At the r2SCAN+rVV10 level, SnWTe4 [Cm] shows an average volume per atom of 28.8 A^3/atom.
According to DFT-r2SCAN, Al8Cu3Co [C222] has an average volume per atom of 14.1 A^3/atom.
According to PET-OMat-S (machine-learned potential), LaFe2BiO6 [R-3] (remark: not the ground state) has an average volume per atom of 15.4 A^3/atom.
According to DFT-r2SCAN, Sn2GeSe3 [C2/c] has an average volume per atom of 25.7 A^3/atom.
At the WC level, InFe6Si [R-3m] shows an average volume per atom of 11.9 A^3/atom.
At the DFT-PBEsol level, PbCo2Mn [Fm-3m] (-1.5% uniaxial deformation along [001]) shows an average volume per atom of 13.5 A^3/atom.
According to vdW-DF3-opt2, CrB-type VB has an average volume per atom of 9.0 A^3/atom. Experimentally, VB (Cmcm) has a volume of 9.43 Å³/atom (diffraction).
At the DFT-PBEsol level, TaNb2SiC4 [P3m1] (P3m1 order with 40% unlike pairs) shows an average volume per atom of 13.0 A^3/atom.
According to OFR2, AuYOS [Cmme] (under biaxial strain of -1% in the (001) plane) has an average volume per atom of 17.0 A^3/atom.
According to MEAM (force field), Mn [P6_3/mmc] (at 5 gigapascals) has an average volume per atom of 12.1 A^3/atom. Measurements on Mn (I-43m) at ambient pressure find a volume of 12.21 Å³/atom (298 K, diffraction).
At the r2SCAN+D3(BJ) level, CH5NO2 [Pc] (at 4 gigapascals) shows an average volume per atom of 7.2 A^3/atom.
According to DFT-PBEsol, Cs2SiS3 [C2/m] (+2% uniaxial deformation along [100]) has an average volume per atom of 32.8 A^3/atom.
According to DFT-r2SCAN, Ca2Pb [Pnma] (remark: doubtful: two programs disagree under PBEsol) has an average volume per atom of 32.7 A^3/atom.
At the DFT-PBEsol level, B7As3Sb4 [R3] (under biaxial strain of -1.2% in the (0001) plane) shows an average volume per atom of 15.6 A^3/atom.
According to DFT-PBEsol, Ag4CuCo3 [P4/mmm] has an average volume per atom of 13.8 A^3/atom.
According to DFT-r2SCAN, Ga10CoLa2 [I4/mmm] has an average volume per atom of 18.8 A^3/atom.